Computed values

1. AuCoO2 (P63/mmc), Mn substituting for Co, 1 in 8: DFT-HSE06 theoretical widest DOS gap near the Fermi level EF 0.380 eV, theoretical HOMO-LUMO energy gap ΔEHL 0.000 eV, net spin magnetic moment per cell 4 μ_B, largest single-site spin moment (m_max) 3.898 μ_B
2. HZn₂BO₄ (P2₁): DFT-HSE06 theoretical widest DOS gap near the Fermi level EF 4.878 eV, theoretical HOMO-LUMO energy gap ΔEHL 4.878 eV [experiment: band gap = 5.33 eV (powder, 295 K, diffuse reflectance)]
3. AlB₄P₃As₂ (R3m), neutral Al-on-B antisite defect (site 4 of 4), 70-atom host supercell: HSE12s theoretical widest DOS gap near the Fermi level EF 0.983 eV, theoretical HOMO-LUMO energy gap ΔEHL 0.983 eV
4. filled skutterudite ThFe₄P₁₂, neutral Th-on-Fe antisite defect, 34-atom host supercell: DD-r2SCANH theoretical widest DOS gap near the Fermi level EF 0.226 eV, theoretical HOMO-LUMO energy gap ΔEHL 0.226 eV